Calculated properties

| Compound | Space group | System | Functional | Result | expt. |
|---|---|---|---|---|---|
| WReS2Te2 | Pm | - | PBE+D3(BJ) | mean distance from the Re site to its 3 nearest neighbours 2.372 Å | - |
| buetschliite (K2CaC2O6) | - | (0001)-plane biaxial strain: +3% | mBJ | mean electron mass 1.38 m_e | - |
| TaNb4CN4 | Amm2 | +0.75% shear strain between [010] and [100] | r2SCAN meta-GGA | mean distance to the nearest neighbour 2.221 Å; shortest distance from Ta to its first shell of neighbours 2.195 Å; longest distance from Ta to its first shell of neighbours 2.236 Å | - |
| L10 CoPt | - | - | SCAN | density of states within about 0.2 eV of the Fermi level 0.719 states/eV per atom; spin polarisation near the Fermi level -58.50 %; largest spin moment on one atom 2.196 μB | ordered moment = 1.7 μB (for Co, on a powder) |
| NiAs-type CrSb | P63/mmc | - | r2SCAN meta-GGA | density of states within about 0.2 eV of the Fermi level 0.474 states/eV per atom; spin polarisation near the Fermi level 75.93 %; largest spin moment on one atom 3.261 μB | ordered moment = 2.7 μB (for Cr, 298 K, neutron diffraction) |
| LaPb2NbO6 | Pmm2 | - | DFT (PBEsol) | volume 17 Å³/atom | - |
| CsMnSnO4 | Pna21 | - | PBE+U | lattice constant a 9.297 Å; lattice constant b 10.52 Å; lattice constant c 5.949 Å | - |
| MoSeTe | P-6m2 | (0001)-plane biaxial strain: -2.25% | GLLB-SC | calculated band gap 0.4 eV | - |
| bcc Fe | Im-3m | +0.75% uniaxial strain along [110] | DFT (PBEsol) | volume 11 Å³/atom | unstrained Fe (Im-3m): volume = 11.78 Å³/atom (298 K, diffraction) |
| WC-type tungsten mononitride | - | - | DFT (PBEsol) | density of states within about 0.2 eV of the Fermi level 0.491 states/eV per atom; mean Fermi velocity 7.333 10⁵ m/s; Drude plasma energy (mean over directions) 8.515 eV; Drude plasma energy (in the basal plane) 8.284 eV; Drude plasma energy (along c) 8.960 eV; resistivity times mean free path, ρλ (mean over directions) 5.199 10⁻¹⁶ Ω m² | - |
| rutile-type calcium chloride | - | - | WC | volume 28 Å³/atom | CaCl2 (Pnnm): volume = 28.09 Å³/atom (diffraction) |
| Sn4S3Se3Te2 | P3m1 | - | PBE+D3(BJ) | volume 25 Å³/atom | - |